## B2Bi2O7Zn [Pba2, no. 32]
HSE06 results
calculated VBM–CBM gap: 3.76 eV
experiment: B2Bi2O7Zn (phase not stated): band gap = 3.03 eV

## chalcopyrite InLiTe2, at the r2SCAN+rVV10 geometry
TASK results
calculated VBM–CBM gap: 2.64 eV
experiment: band gap = 1.46 eV (chalcopyrite)

## P-phase NaNbO3
B3LYP results
calculated VBM–CBM gap: 4.23 eV
experiment: band gap = 3.26 eV

## M'-YTaO4 [P2/c], on the r2SCAN structure
QSGW results
calculated VBM–CBM gap: 7.51 eV
experiment: optical gap = 5.1 eV (at an unstated temperature, from absorption and luminescence, on a powder)

## CsCl-type AuCs [Pm-3m, no. 221], at the r2SCAN geometry
HSE06 results
calculated VBM–CBM gap: 1.17 eV
experiment: optical gap = 2.6 eV (optical absorption)

## orthorhombic Br3CsPb
PBE0 results
calculated VBM–CBM gap: 3.38 eV

## A-type O3Pr2
r2SCANh results
remark: 4f levels left out
calculated VBM–CBM gap: 4.98 eV
experiment: band gap = 3.8 eV (hexagonal)

## cubic perovskite Cl3MnTl
r2SCAN0 results
calculated VBM–CBM gap: 6.08 eV

## ulexite (NaCaB5O6(OH)6·5H2O)
r2SCAN+rVV10 results
calculated VBM–CBM gap: 5.82 eV

## cotunnite (Cl2Pb) [Pnma, no. 62], at the r2SCAN+rVV10 geometry
DD-r2SCANH with spin-orbit coupling results
calculated VBM–CBM gap: 4.86 eV
experiment: band gap = 4.86 eV (orthorhombic, 5 K, from n=1 and n=2 excitons, assumed hydrogenic, exciton series)

## chalcopyrite CdGeP2 [I-42d, no. 122]
BLYP results
calculated VBM–CBM gap: 0.14 eV
experiment: band gap = 1.8 eV (0 K)

## F3Sb [Ama2, no. 40]
r2SCAN0 results
calculated VBM–CBM gap: 6.86 eV
experiment: optical gap = 4.3 eV (UV-vis-NIR absorption edge)

## strontianite (CO3Sr)
revPBE results
calculated VBM–CBM gap: 4.60 eV

## β-P4Ru [P-1, no. 2], at the r2SCAN geometry
G0W0@PBE results
calculated VBM–CBM gap: 1.51 eV
experiment: band gap = 0.64 eV (h, triclinic, powder, 400 to 550 K, thermal gap, twice the resistivity activation energy, resistivity vs temperature)

## CaI2 (calcium iodide) [P-3m1, no. 164], at the r2SCAN+rVV10 geometry
r2SCAN with spin-orbit coupling results
calculated VBM–CBM gap: 3.66 eV
experiment: band gap = 6.0 eV

## Os-Al compound OsAl2 [I4/mmm, no. 139]
rVV10 results
calculated VBM–CBM gap: 0.29 eV

## As2Na2OTi2 [I4/mmm, no. 139]
BEEF-vdW results
calculated VBM–CBM gap: 0.11 eV

## Ag3VO4 [C2/c]
HSE06 results
calculated VBM–CBM gap: 2.36 eV

## Mn2ZnAs2 [P-3m1], on the r2SCAN structure
G0W0@r2SCAN results
calculated VBM–CBM gap: 0.87 eV

## KS8Sb5 [Pc, no. 7], at the r2SCAN+rVV10 geometry
HSE06 results
calculated VBM–CBM gap: 2.20 eV
experiment: optical gap = 1.82 eV (crystalline)

## Tl2Te3 [Cc], on the r2SCAN+rVV10 structure
QSGW results
calculated VBM–CBM gap: 0.84 eV
experiment: Tl2Te3 (C2/c): band gap = 0.7 eV (single crystal, conductivity and Hall effect)

## BaGa2O8Si2 [C2/c, no. 15]
PBE0 results
calculated VBM–CBM gap: 6.73 eV

## rocksalt FRb [Fm-3m, no. 225]
optB88-vdW results
calculated VBM–CBM gap: 5.67 eV
experiment: band gap = 10.0 eV (cubic NaCl)

## orthorhombic LaGaO3 [Pnma], on the r2SCAN structure
DD-r2SCANH with spin-orbit coupling results
calculated VBM–CBM gap: 6.36 eV
experiment: band gap = 4.4 eV

## marcasite FeTe2 [Pnnm, no. 58], at the r2SCAN geometry
HSE06 with spin-orbit coupling results
calculated VBM–CBM gap: 1.09 eV
experiment: band gap = 0.92 eV (thermal gap)

## 1T-Se2Ti
r2SCAN-L results
calculated VBM–CBM gap: 0.00 eV
experiment: band gap = 0.07 eV

## X2-O5SiY2
PBE0 results
calculated VBM–CBM gap: 7.21 eV
experiment: optical gap = 6.69 eV (8 K)

## Ba2HgS5 (barium mercury sulfide) [Pnma, no. 62], at the r2SCAN+rVV10 geometry
PBE0 results
calculated VBM–CBM gap: 3.39 eV

## KYbSiS4 [P21]
r2SCANh results
calculated VBM–CBM gap: 1.17 eV
experiment: KYbSiS4 (monoclinic): band gap = 2.34 eV (single crystal)

## cubic O3SrTi
HSE06+D3 results
calculated VBM–CBM gap: 3.42 eV
experiment: band gap = 3.3 eV (perovskite)

## Li(H2SeO3)(HSeO3) [Pc], on the r2SCAN structure
G0W0@r2SCAN results
calculated VBM–CBM gap: 7.29 eV
experiment: optical gap = 4.9 eV (single crystal, 293 K, optical absorption edge)

## orthorhombic SiP [Cmc21], on the r2SCAN+rVV10 structure
DD-RSH-CAM results
calculated VBM–CBM gap: 1.97 eV
experiment: band gap = 1.71 eV